| Crystal | Symmetry | Case | Method | Remark | Result | lab value |
|---|---|---|---|---|---|---|
| rhombohedral Ge₂Si₃ | R-3m | +4.5% (11-20) biaxial strain, out-of-plane dimension fixed | DFT (PBE) | - | E_strained − E_unstrained 47.33 meV/atom; average in-plane stress (tensile positive) 7.059 GPa | - |
| orthorhombic AlAs₂B₃N₂ | Pmm2 | pressurized to 4 GPa | DFT (LDA) | - | average volume per atom 12 Å³/atom | - |
| monoclinic Cd₂MgTe₄Zn | Cm | - | PBE+D3(BJ) | - | calculated Eg (direct) 1.099 eV | - |
| cubic CdGdHgPt | F-43m | +2.4% [111] uniaxial strain | LDA+U | - | magnetic moment 1.8 μB/atom | - |
| orthorhombic GeTe₄Zr | Cmc2₁ | -3.6% [001] uniaxial strain | PBE0@PBE | - | calculated energy gap 1.4 eV | unstrained GeTe4Zr (Cmc21): band gap 0.5 eV (photoresponse onset) |
| hexagonal Ge₂TiZr | P-6m2 | - | PET-OMAD-S (machine-learned potential) | - | c44 101.8 GPa; Poisson's ratio (Hill) 0.285; aggregate compressional wave velocity VP 5.557 km s⁻¹; transverse sound velocity vt of the polycrystalline aggregate 3.048 km s⁻¹; θD from the mean sound velocity 383.2 K | - |
| Co2HfWO8 | Amm2 | - | PET-OMat-S (machine-learned potential) | not the ground state; without LO-TO splitting | top zone-centre optical mode 892 cm^-1 | - |
| monoclinic Cd₂STe | Cm | biaxially strained by +1% in the (010) plane | Stillinger-Weber (force field) | - | average volume per atom 29 Å³/atom | - |
| cubic Li₂O (lithia) | Pn-3m | - | GW (G0W0@LDA) | - | calculated energy gap 4.8 eV | Li2O (Fm-3m): optical gap 6.6 eV (optical absorption) |
| trigonal GaGe₂ScTe₅ | P3m1 | - | r2SCAN+rVV10 | - | density of states N(E) averaged over approximately EF ± 0.2 eV 0.374 states/eV per atom | - |
| Si3C2Ge | P3m1 | - | DFT (PBEsol) | - | formation enthalpy 0.0 eV atom⁻¹ | - |
| tetragonal Mg₂N₄SiSn | I-4 | biaxially strained by +2% in the (001) plane | PET-OMAD-S (machine-learned potential) | - | E_strained − E_unstrained 3.403 meV/atom; average in-plane stress (tensile positive) 2.284 GPa | - |